Simulation summary

1. Li₂MnReO₆ (R3, rhombohedral): r2SCAN meta-GGA crystallographic density Dx 6.08 g/cc, decomposition energy ΔEd (compound minus competing phases) 75 meV per atom, cohesive energy (E_coh) 5.10 eV/atom
2. Na3Bi (Fm-3m): HSE06 hybrid DFT theoretical smallest direct band-gap energy Eg,dir 0.20 eV [experiment: Na3Bi (bilayer (two triple layers), (001) oriented, P63/mmc): band gap = 0.41 eV (few layers, film, 2 layers, 5 K, scanning tunnelling spectroscopy)]
3. La₂MnVO₆ (P2₁/c, monoclinic): r2SCAN+U (remark: the magnetic order is undecided) total magnetic moment per atom 0.60 μB/atom
4. NaMnVO4 (R-3): r2SCAN+U maximum on-site magnetic moment 4.15 μ_B, net magnetization 0.00 T, energy of the lowest non-ferromagnetic order relative to the ferromagnetic state -58.7 meV per magnetic atom
5. pyrite-type CdS2 (Pa-3): r2SCAN+rVV10 B0 71 GPa
6. LaNiO₂ (P4/mmm, tetragonal): r2SCAN linear response, Monte Carlo Néel point calculated by the linear-response method 243 K
7. NaMo₂O₄ (C2/m, monoclinic): r2SCAN+rVV10 average volume per atom 11.6 A^3/atom
8. NaLiS (P4/nmm, tetragonal): r2SCAN meta-GGA crystallographic density Dx 1.97 g/cc, decomposition energy ΔEd (compound minus competing phases) -10 meV per atom, cohesive energy (E_coh) 3.27 eV/atom
9. AuPSe₄ (P4₂/mcm, tetragonal): r2SCAN+rVV10 total magnetic moment per atom 0.00 μB/atom
10. NaAg(NO₂)₂ (Fdd2, orthorhombic), gap: HSE06, wavelength: 589, thickness: 500: r2SCAN with independent particles and HSE06's gap, at long wavelengths long-wavelength refractive index (IPA) 1.72, zero-frequency birefringence at the independent-particle level 0.396
11. MnNiSb₂ (P3̄m1, trigonal): r2SCAN meta-GGA ΔEf -0.21 eV/atom
12. lithiated spinel LiMnO₂: a study of an altermagnet's splitting in HSE06 (with r2SCAN+U's k-mesh correction) HSE06-calculated average altermagnetic (AM) splitting of opposite-spin bands 0.078 eV